DFT results

r²SCAN+rVV10 gives Ni3Ti5 (R-3m) a formation enthalpy of -0.28 eV atom⁻¹.

r2SCAN predicts that Zn2SeS (R3m) has a formation enthalpy of -0.90 eV atom⁻¹.

r2SCAN gives Fe2Ga3Mn4 (P-3m1) a formation enthalpy of -0.13 eV atom⁻¹.

r2SCAN gives Ge2Ni3Sc (P63/mmc) a formation enthalpy of -0.54 eV atom⁻¹.

rev-vdW-DF2 predicts that hafnium pentatelluride (Cmcm) has a formation enthalpy of -0.42 eV atom⁻¹.

r²SCAN+U predicts that MnO4V (Cmcm) has a formation enthalpy of -2.18 eV atom⁻¹.

r2SCAN predicts that CN3Ti4 (R-3m) has a formation enthalpy of -1.72 eV atom⁻¹.

r²SCAN+U gives O11Si4V2 (P-1) a formation enthalpy of -2.86 eV atom⁻¹.

r2SCAN predicts that Al2CaSi2 (P-3m1) has a formation enthalpy of -0.36 eV atom⁻¹.

r2SCAN gives diamond (carbon) a formation enthalpy of 0.11 eV atom⁻¹. In the lab, it shows a formation enthalpy of 1.895 kJ/mol (diamond, 298 K).

r2SCAN gives B3CoMn (Cmcm) a formation enthalpy of -0.29 eV atom⁻¹.

r2SCAN gives tetragonal Ge3Nb5 a formation enthalpy of -0.54 eV atom⁻¹.

r2SCAN gives Sb3Y5 (P63/mcm) a formation enthalpy of -1.09 eV atom⁻¹. When Sb3Y5 (P63/mcm) is measured, the formation enthalpy is -888.4 kJ/mol (powder, high-temperature direct synthesis calorimetry).

r2SCAN gives CsCuO2 (Cmcm) a formation enthalpy of -1.14 eV atom⁻¹.

r2SCAN predicts that Ge5Ti6 (Ibam) has a formation enthalpy of -0.71 eV atom⁻¹. As measured, it has a formation enthalpy of -772 kJ/mol (give or take 0.052, by the third law with an estimated entropy, at 298 K, by Knudsen effusion mass spectrometry).

HSE06 gives In2V2O7 (Cm) a formation enthalpy of -2.15 eV atom⁻¹.

r2SCAN gives La2LiO6Re (P21/c) a formation enthalpy of -2.86 eV atom⁻¹.

r²SCAN+rVV10 predicts that Ge3Te4 (R-3m) has a formation enthalpy of -0.03 eV atom⁻¹.

HSE06 gives CuO6Ra2Se (I4/mmm) a formation enthalpy of -1.46 eV atom⁻¹.

r2SCAN predicts that B2 CoAl (Pm-3m) has a formation enthalpy of -0.54 eV atom⁻¹. Experimentally, it has a formation enthalpy of -26.4 kcal/mol (CsCl type).

r2SCAN predicts that CdGdNi4 (F-43m) has a formation enthalpy of -0.29 eV atom⁻¹.

r²SCAN+U gives cadmium thiogallate (CdGa2S4) a formation enthalpy of -0.85 eV atom⁻¹.

r2SCAN gives H10Mg3Sr2 (C2/m) a formation enthalpy of -0.44 eV atom⁻¹.

r2SCAN predicts that Ni3Sn4Y4 (R3) has a formation enthalpy of -0.48 eV atom⁻¹.